formula & space group & measured & functional & remark & result \\
\hline
PbSO3 & Pnma & - & r²SCAN & - & calculated least direct gap 4.22 eV; calculated band gap with spin-orbit coupling 3.59 eV \\
C₂₄H₁₂I₄N₂ & P-1, no. 2 & - & HSE06 & - & calculated least direct gap 2.06 eV; calculated band gap with spin-orbit coupling 1.97 eV; calculated least direct gap with spin-orbit coupling 1.97 eV \\
C₂₂H₁₈N₄O₄ & P-1, no. 2 & - & r2SCAN+rVV10 & - & calculated least direct gap 1.39 eV \\
PuRb₂CsCl₈ & P2/m, no. 10 & - & HSE06 & - & calculated least direct gap 2.30 eV \\
V₂UK₃Se₆ & C2/m, no. 12 & - & HSE06 & - & calculated least direct gap 1.41 eV \\
Ba2MgAs2 & P21/c & - & HSE06 & - & calculated least direct gap 2.07 eV; calculated band gap with spin-orbit coupling 2.00 eV \\
VTlCsCl₆ & C2, no. 5 & - & HSE06 & - & calculated least direct gap 1.72 eV; calculated band gap with spin-orbit coupling 1.69 eV \\
PuAuTlTe₃ & Cmcm, no. 63 & - & r2SCAN+rVV10 & - & calculated least direct gap 0.17 eV \\
NiBiO₃ & P2₁/m, no. 11 & NiBiO3 (triclinic distorted perovskite, P-1): band gap = 1.1 eV (powder, soft X-ray emission and absorption) & HSE06 & - & calculated least direct gap 1.51 eV; calculated band gap with spin-orbit coupling 1.50 eV \\
SnGa₄Sb₂Te & I-42m, no. 121 & - & GW (G₀W₀@r2SCAN) & - & calculated least direct gap 0.73 eV; quasiparticle weight at valence top 0.75; quasiparticle weight at conduction bottom 0.76; calculated band gap with spin-orbit coupling 0.54 eV; calculated least direct gap with spin-orbit coupling 0.54 eV \\
InAg₂SrF₈ & P-1, no. 2 & - & HSE06 & - & calculated least direct gap 0.51 eV \\
Ho₂CeK₂S₆ & C2/m, no. 12 & - & r2SCAN+rVV10 & 4f levels left out & calculated least direct gap 1.47 eV \\